First-principles data

Within r²SCAN+D3(BJ), an isolated sheet of S3 Se5 Sn3 Ti1 in No. 6 (2-layer-thick film) (remark: doubtful) is found to have a conduction band minimum below the vacuum level of 5.93 eV.
Within DFT (r2SCAN), a neutral Cu-on-Ga antisite defect (Cu(Ga)) in Cu1 Ga1 Zr1 in No. 44 (24 atoms per supercell) is found to have a mean outward relaxation of the nearest neighbours around the defect of 0.004 Å and a largest displacement of a host atom of 0.101 Å.
A neutral S-on-Se antisite defect (S(Se)) in Hf3 S4 Se2 in No. 157 (27 atoms per supercell) was studied in r²SCAN+D3(BJ), where its mean outward relaxation of the nearest neighbours around the defect equals -0.019 Å and its largest displacement of a host atom equals 0.020 Å.
Cu2 Ge1 Hg1 S3 Te1 in No. 8 was studied in DFT (r2SCAN), where its absorption edge at α = 10 μm⁻¹ equals 1.520 eV, its power reflection coefficient at 589 nm equals 32.39 %, its real refractive index (589 nm) equals 3.212, its imaginary refractive index (589 nm) equals 1.123, its real refractive index (193 nm) equals 2.080 and its imaginary refractive index (193 nm) equals 1.632.
Within DFT (r2SCAN), In5 Sc1 Zr4 in No. 123 is found to have an electronic density of states near the Fermi level (within about 0.4 eV) of 0.635 states/eV per atom.
Within r²SCAN+D3(BJ), Ge1 S4 Se2 Sn3 Te2 in No. 8 (remark: doubtful: the cell and its end members may not have kept one structure) is found to have an E_mix (ref. Ge2S2SeTe and Sn2S2SeTe, both Pm) of 13.51 meV per atom.
Ag3 Au1 La3(100) surface in No. 44 (slab thickness = 5.6 Å) was studied in DFT (r2SCAN), where its WF equals 3.23 eV.
B1 C1 Pd1 Y1(100) surface in No. 129 (slab thickness = 7.4 Å) was studied in hybrid DFT (HSE06), where its calculated band gap equals 0.00 eV.
Al5P2As2Sb in R3m was studied in DFT (r2SCAN), where its cell volume per atom equals 23.1 Å³ per atom.
Cd4ZnTe5 in Cm was studied in hybrid DFT (HSE06), where its cell volume per atom equals 34.0 Å³ per atom.
A neutral Ru-on-Co antisite defect (Ru(Co)) (next to 8 Al, 4 Co and 2 Ru) in Al2 Co1 Ru1 in No. 25 (24-atom cell, chemical potentials of the pure elements) was studied in hybrid DFT (HSE06) (remark: doubtful: it includes the strain energy of another functional's geometry), where its formation enthalpy equals -0.78 eV.
calcium metavanadate (CaV2O6) in No. 15 was studied in PET-OMAD-S+D3(BJ) (machine-learned potential), where its bulk modulus B equals 34 GPa. Measurements on CaV2O6 (C2/m) find a bulk modulus of 49.1 GPa (powder, high-pressure synchrotron X-ray diffraction).